crystal	symmetry	case	method	remark	average volume per atom [Å³ per atom]	measured
orthorhombic AgPt2PdO6	Cmmm, orthorhombic	-	r2SCAN	-	11.7	-
tetragonal Cu4LaBa3	P4/mmm, tetragonal	-	PET-OMat-S (machine-learned potential)	-	29.2	-
tetragonal Al2Au2Ba	P4/nmm, tetragonal	at 1 GPa	PBEsol	-	22.0	-
monoclinic VTi3B4	Cm, monoclinic	+0.75% uniaxial strain along [100]	r2SCAN	-	10.2	-
Zn5CdS2Se4	P1	-	Stillinger-Weber (force field)	-	22.6	-
orthorhombic PdPt6Fe5	Cmmm, orthorhombic	spins alternating (100) planes	PBEsol	-	13.6	-
cubic AlRuMnTi	F-43m, cubic	spins parallel	PBEsol	-	13.3	-
monoclinic SnGe2S3	P21/m, monoclinic	-	r²SCAN+rVV10	-	22.8	-
monoclinic CuNaH2S2	Pm, monoclinic	-	SevenNet-l3i5+D3(BJ) (machine-learned potential)	-	15.2	-
Sc5Fe4Cu	P4/mmm	-	SevenNet-0 (machine-learned potential)	-	15.7	-
Ge4Si5C3	Cm	at 4 GPa	OFR2	doubtful: this method may have relaxed the cell to another structure than the given one	16.9	-
L11 PtCu	R-3m	-	LDA	-	13.1	-
monoclinic C11H7N	P21, monoclinic	-	r²SCAN+D3(BJ)	-	9.8	volume = 10.20 Å³/atom (100 K, diffraction)
tetragonal Tb2Ba3O5Cl2	I4/mmm, tetragonal	+2.4% biaxial strain in the (110) plane	SevenNet-l3i5 (machine-learned potential)	-	21.9	-
B2 RuTa	-	-	PET-OMat-S (machine-learned potential)	-	15.9	volume = 16.19 Å³/atom (diffraction)
monoclinic C7F5N	Pc, monoclinic	-	HSE06+D3	-	13.3	C7F5N (Cmce): volume = 12.91 Å³/atom (180 K, diffraction)
rhombohedral HfBi2CaO6	R3, rhombohedral	at 8 GPa	r2SCAN	-	13.8	-
CaBe2Ge2-type Co2UP2	-	-	r2SCAN	-	13.8	-
tetragonal Al5N3P2	I4/mmm, tetragonal	-	r2SCAN	-	11.8	-
trigonal Al6CuNi3	P3m1, trigonal	-	EAM (force field)	-	15.8	-
Ag2GeSSe2	Cmc21	-1.2% biaxial strain in the (001) plane	HSE06	-	24.4	-
rhombohedral ZnPbTe2	R3m, rhombohedral	+2% biaxial strain in the (0001) plane	LDA	-	33.2	-
rhombohedral AlRuBi2O6	R-3, rhombohedral	+0.5% biaxial strain in the (0001) plane	r2SCAN	-	11.8	-
trigonal Ni2PtCo6	P-3m1, trigonal	-	PET-OMat-S (machine-learned potential)	-	11.6	-
tetragonal GeF2	P4/nmm, tetragonal	-	PBEsol	-	12.3	GeF2 (P212121): volume = 16.73 Å³/atom (diffraction)
Ca4Te3S	Pm-3m	-	SCAN	-	30.3	-
tetragonal Co2PdFe2Mn	P4mm, tetragonal	-	HSEsol	-	12.6	-
CsMg4N2As	P4/mmm	-	PBEsol	-	19.9	-
trigonal Al6NP4As	P3m1, trigonal	at 6 GPa	HSE06	-	18.0	-
CoPtF6	R-3	-	vdW-DF-C09	-	11.6	volume = 12.46 Å³/atom (diffraction)
Cd2SeTe	P-4m2	+1% uniaxial strain along [100]	PBEsol	-	31.2	-
trigonal AlRe8Ti3	P3m1, trigonal	-	PBEsol	-	15.8	-